{"formula": "AuIn8Sb", "sg": "C222", "xc": "DFT (PBE)", "theoretical density [g/cm3]": 7.455, "average nearest-neighbor distance [Å]": 2.916, "cell parameter a [Å]": 6.943, "unit-cell parameter b [Å]": 12.01, "lattice parameter c [Å]": 6.608, "mean In-site bond distance (CN = 6) [Å]": 3.157}
{"formula": "ordered Ta0.5Nb0.5C", "sg": "Pmm2", "xc": "DFT (PBEsol)", "theoretical density [g/cm3]": 10.90, "average nearest-neighbor distance [Å]": 2.253, "cell parameter a [Å]": 2.858, "unit-cell parameter b [Å]": 3.028, "lattice parameter c [Å]": 5.242, "mean C-site bond distance (CN = 6) [Å]": 2.258}
{"formula": "In1 S1", "sg": "P-6m2", "xc": "PBE+D3(BJ)", "theoretical density [g/cm3]": 4.658, "average nearest-neighbor distance [Å]": 2.533, "cell parameter a [Å]": 3.880, "lattice parameter c [Å]": 16.07, "mean S-site bond distance (CN = 3) [Å]": 2.533, "lab value": "In1 S1 (Pnnm): density = 5.18 g/cm³"}
{"formula": "Co1 Na3 O3", "sg": "I-43m", "case": "-1.5% uniaxial strain along [001]", "xc": "DFT (PBE)", "theoretical density [g/cm3]": 2.651, "average nearest-neighbor distance [Å]": 2.025, "minimum first-shell distance around Co [Å]": 1.783, "first-shell Co bond distance (max.) [Å]": 1.787, "mean transverse normal strain [%]": 0.450}
{"formula": "Li2SnWO6", "sg": "R3", "xc": "DFT (PBE)", "theoretical density [g/cm3]": 6.365, "average nearest-neighbor distance [Å]": 1.959, "cell parameter a [Å]": 5.191, "lattice parameter c [Å]": 13.83, "mean Sn-site bond distance (CN = 6) [Å]": 2.084}
{"formula": "C2 Ge2 Pb1 Si3", "sg": "P3m1", "xc": "rev-vdW-DF2", "theoretical density [g/cm3]": 5.805, "average nearest-neighbor distance [Å]": 2.240, "cell parameter a [Å]": 3.112, "lattice parameter c [Å]": 31.42, "Pb-site bond distance averaged over the first neighbor shell [Å]": 3.153}
{"formula": "C3 Si1", "sg": "P-4m2", "xc": "DFT (PBE)", "theoretical density [g/cm3]": 3.296, "average nearest-neighbor distance [Å]": 1.697, "cell parameter a [Å]": 2.803, "lattice parameter c [Å]": 4.112, "mean Si-site bond distance (CN = 4) [Å]": 1.835}
{"formula": "KFeS2", "sg": "C2/c", "xc": "DFT (PBEsol)", "theoretical density [g/cm3]": 2.896, "average nearest-neighbor distance [Å]": 2.436, "cell parameter a [Å]": 6.870, "unit-cell parameter b [Å]": 11.10, "lattice parameter c [Å]": 5.168, "lattice parameter β (conventional cell) [degrees]": 112.2, "lab value": "density = 2.56 g/cm³, a = 7.092, b = 11.348, c = 5.398 Å (powder X-ray diffraction, on the paper's own axes)"}
{"formula": "fluorite-type PtSn2", "sg": "Fm-3m", "xc": "DFT (PBEsol)", "theoretical density [g/cm3]": 10.73, "average nearest-neighbor distance [Å]": 2.791, "cell parameter a [Å]": 6.444, "mean Sn-site bond distance (CN = 4) [Å]": 2.791, "lab value": "a = 6.433 Å"}
{"formula": "Ba2 O6 Pb1 Sn1", "sg": "I4/m", "xc": "DFT (PBEsol)", "theoretical density [g/cm3]": 7.806, "average nearest-neighbor distance [Å]": 2.214, "cell parameter a [Å]": 5.902, "lattice parameter c [Å]": 8.509, "mean Sn-site bond distance (CN = 6) [Å]": 2.070}
{"formula": "Cd1 Cl2", "sg": "P-3m1", "xc": "PBE+D3(BJ)", "theoretical density [g/cm3]": 4.074, "average nearest-neighbor distance [Å]": 2.655, "cell parameter a [Å]": 3.856, "lattice parameter c [Å]": 5.802, "smallest separation between any cadmium atom and another atom [Å]": 2.655, "lab value": "Cd1 Cl2 (C19, R-3m): density = 4.047 g/cm³"}
{"formula": "As1 Ga1 P1 Sb1", "sg": "P3m1", "xc": "DFT (PBEsol)", "theoretical density [g/cm3]": 4.627, "average nearest-neighbor distance [Å]": 2.487, "cell parameter a [Å]": 3.852, "lattice parameter c [Å]": 8.306, "mean Sb-site bond distance (CN = 4) [Å]": 2.897}
{"formula": "rock-salt AgCl", "case": "started as P21/m", "xc": "DFT (r2SCAN)", "theoretical density [g/cm3]": 5.584, "average nearest-neighbor distance [Å]": 2.772, "cell parameter a [Å]": 5.545, "smallest separation between any silver atom and another atom [Å]": 2.772, "lab value": "density = 5.59 g/cm³ (rock salt), a = 5.547 Å (sodium chloride structure)"}
{"formula": "Ge2 Nb1 Si2 Ti1", "sg": "C2", "xc": "DFT (r2SCAN)", "theoretical density [g/cm3]": 6.261, "average nearest-neighbor distance [Å]": 2.580, "cell parameter a [Å]": 4.905, "unit-cell parameter b [Å]": 8.500, "lattice parameter c [Å]": 4.990, "lattice parameter β (conventional cell) [degrees]": 119.2}
{"formula": "Co1 Fe1 Mn1 Pd1", "sg": "Pmmm", "xc": "DFT (PBEsol)", "theoretical density [g/cm3]": 9.680, "average nearest-neighbor distance [Å]": 2.554, "cell parameter a [Å]": 3.595, "unit-cell parameter b [Å]": 3.627, "lattice parameter c [Å]": 3.632, "mean Mn-site bond distance (CN = 12) [Å]": 2.559}
{"formula": "Ba1 Bi1 Na1 O6 Zr1", "sg": "F-43m", "case": "-2.4% biaxial strain in the (001) plane", "xc": "DFT (PBE)", "theoretical density [g/cm3]": 6.495, "average nearest-neighbor distance [Å]": 2.225, "minimum first-shell distance around Ba [Å]": 2.895, "first-shell Ba bond distance (max.) [Å]": 2.949, "lattice strain perpendicular to the (001) planes [%]": 1.204}
{"formula": "Al1 As3 Ga1 In1", "sg": "Pmn21", "xc": "DFT (PBEsol)", "theoretical density [g/cm3]": 4.914, "average nearest-neighbor distance [Å]": 2.484}
{"formula": "Rh4PAs", "sg": "R-3m", "xc": "DFT (PBEsol)", "theoretical density [g/cm3]": 9.882, "average nearest-neighbor distance [Å]": 2.382, "cell parameter a [Å]": 3.945, "lattice parameter c [Å]": 19.35, "mean P-site bond distance (CN = 8) [Å]": 2.387}
{"formula": "C1 Se1 Si2 Te5", "sg": "P3m1", "xc": "rev-vdW-DF2", "theoretical density [g/cm3]": 5.896, "average nearest-neighbor distance [Å]": 2.726, "cell parameter a [Å]": 3.943, "lattice parameter c [Å]": 16.43}
{"formula": "Fe2CoPt", "sg": "Pmmm", "xc": "DFT (PBEsol)", "theoretical density [g/cm3]": 12.47, "average nearest-neighbor distance [Å]": 2.498, "cell parameter a [Å]": 2.638, "unit-cell parameter b [Å]": 3.520, "lattice parameter c [Å]": 5.246, "mean Pt-site bond distance (CN = 8) [Å]": 2.610}
{"formula": "Bi1 I2", "sg": "I4/mmm", "xc": "PBE+D3(BJ)", "theoretical density [g/cm3]": 7.614, "average nearest-neighbor distance [Å]": 3.359, "cell parameter a [Å]": 3.811, "lattice parameter c [Å]": 13.90, "mean Bi-site bond distance (CN = 8) [Å]": 3.359}
{"formula": "O2 Sn1", "sg": "P3221", "xc": "DFT (PBEsol)", "theoretical density [g/cm3]": 5.059, "average nearest-neighbor distance [Å]": 1.951, "cell parameter a [Å]": 5.237, "lattice parameter c [Å]": 6.247, "mean Sn-site bond distance (CN = 4) [Å]": 1.956, "lab value": "O2 Sn1 (tetragonal, P42/mnm): density = 6950 kg/m³ (293 K)"}
{"formula": "Cl1 H1 K2", "sg": "P4/mbm", "xc": "DFT (PBE)", "theoretical density [g/cm3]": 1.838, "average nearest-neighbor distance [Å]": 2.898, "cell parameter a [Å]": 7.465, "lattice parameter c [Å]": 3.718, "mean K-site bond distance (CN = 2) [Å]": 2.770}
{"formula": "Hg4TeSSe2", "sg": "Pm", "xc": "DFT (PBEsol)", "theoretical density [g/cm3]": 7.900, "average nearest-neighbor distance [Å]": 2.618, "cell parameter a [Å]": 7.146, "unit-cell parameter b [Å]": 4.362, "lattice parameter c [Å]": 7.553, "lattice parameter β (conventional cell) [degrees]": 90.02}